formula & symmetry & observed & method & remark & result \\
\hline
half-Heusler PdSbSc & No. 216 & band gap = 0.23 eV & r²SCAN & - & theoretical bandgap 0.3 eV \\
1T-chromium ditelluride & - & - & r²SCAN+rVV10 & - & theoretical bandgap 0.0 eV \\
Gd3MgRu2 & P4/mmm & - & r²SCAN & - & largest site-resolved magnetic moment 7.15 Bohr magnetons; net magnetization 1.82 T; magnitude of the spin polarisation P at the Fermi energy 1 %; min(E_non-FM) − E_FM 6 meV per magnetic atom \\
K4Lu9Na3O18Tl2 & No. 12 & - & r²SCANh & - & theoretical electronic band gap E_g with SOC included 3.76 eV; volumetric mass density 7.85 g/cc; decomposition energy (negative if stable) 31 meV atom⁻¹ \\
F8HgLu2 & No. 12 & - & HSE06 & - & formation energy -3.4 eV per atom \\
LiS2Y & No. 166 & - & HSE06 & - & theoretical bandgap 2.9 eV \\
CsSnSbSe3 & Cm & - & r²SCAN+rVV10 & - & formation energy -0.7 eV per atom \\
Ni4O5 & No. 87 & - & r²SCAN & - & largest site-resolved magnetic moment 1.27 Bohr magnetons; net magnetization 0.00 T; magnitude of the spin polarisation P at the Fermi energy 0.0 %; min(E_non-FM) − E_FM -54.7 meV per magnetic atom \\
perovskite scandium chromite & - & - & HSE06 & - & theoretical E_g^dir 4.34 eV \\
KSr2GdS4 & I4/mmm & - & r²SCAN & - & net spin moment 0.0 μB per atom \\
strontium metaniobate (SrNb2O6) & No. 38 & - & r²SCAN+U & - & formation energy -3.2 eV per atom \\
Ce2IrPt4Si3 & No. 72 & - & r²SCAN & - & net spin moment 0.0 μB per atom \\
RbSe3W3 & No. 176 & - & r²SCAN & - & volume per atom 25 Å³ per atom \\
AsHgO3 & No. 162 & - & PBE & - & net spin moment 0.0 μB per atom \\
Au2BrI & No. 146 & - & rev-vdW-DF2 & - & formation energy 0.0 eV per atom \\
CsGaO6Pb2 & No. 12 & - & r²SCAN+rVV10 & - & modulus of rigidity 22 GPa; Young's modulus E 57 GPa \\
BiCdS2Br & C2/m & - & r²SCAN & - & modulus of rigidity 20 GPa; Young's modulus E 52 GPa \\
lead monoselenide (PbSe) & No. 83 & PbSe (Fm-3m): cohesive energy = 523 kJ/mol (heats of formation); PbSe (clausthalite, Fm-3m): density = 8.2 g/cm³ & r²SCAN+rVV10 & - & volumetric mass density 7.56 g/cc; decomposition energy (negative if stable) 90 meV atom⁻¹; E_coh 3.48 eV per atom \\
AuI2Tl & No. 12 & - & HSE06 & - & theoretical E_g^dir 4.05 eV; volumetric mass density 4.88 g/cc; decomposition energy (negative if stable) 31 meV atom⁻¹ \\
CuScTe2 & No. 156 & - & r²SCAN & - & volume per atom 26 Å³ per atom \\
Ba2ErInS2Se3 & No. 36 & - & PBE & 4f moments left out & net spin moment 0.0 μB per atom \\
NiO3Sc & No. 146 & - & r²SCAN+U+rVV10 & - & volumetric mass density 4.97 g/cc \\
CsO6Sr2Tc & No. 82 & - & r²SCAN & - & formation energy -2.2 eV per atom \\
sodium metaperiodate (NaIO4) & No. 60 & NaIO4 (I41/a): volume = 14.18 Å³/atom (diffraction) & r²SCAN & - & volume per atom 13 Å³ per atom \\